Calculated properties

compound	space group	system	experiment	functional	remark	result
Pd$_2$GeSi	Pmc2$_1$	-	-	PBE	-	density of states within about 0.4 eV of the Fermi energy 0.281 states/eV per atom
Hf2S2TeSe	P3m1	1 + 1 superlattice	-	LDA	-	density of states within about 0.4 eV of the Fermi energy 0.172 states/eV per atom
Ga$_2$PAs	Cm	-	-	revPBE+D3(BJ)	-	V/N 21 Å³/atom
PtNiSe2	-	sheet, two layers, turned 180°, Se over Pt	-	PBE+D3(BJ)	-	density of states within about 0.2 eV of the Fermi energy 0.598 states/eV per atom; binding energy per unit area between the two layers 0.724 J m-2
L12 Fe3Pt	Pm-3m	-	ordered moment 2.7 μB (for Fe)	rSCAN	-	density of states within about 0.4 eV of the Fermi energy 0.864 states/eV per atom; spin polarization around the Fermi energy -70.27 %; maximum spin magnetic moment on a single atom 2.946 μB
ZrTiTa2W2	Pmna	2 + 2 superlattice	-	PET-OMAD-S (machine-learned potential)	-	V/N 18 Å³/atom
manganese sulfide (MnS$_2$)	-	two-dimensional crystal, two monolayers in the same orientation, sulfur above manganese	-	r2SCAN	-	maximum spin magnetic moment on a single atom 2.923 μB
InGaS2	-	sheet	-	SCAN	doubtful: it includes the strain energy of another functional's geometry	formation energy per atom -0.7 eV atom⁻¹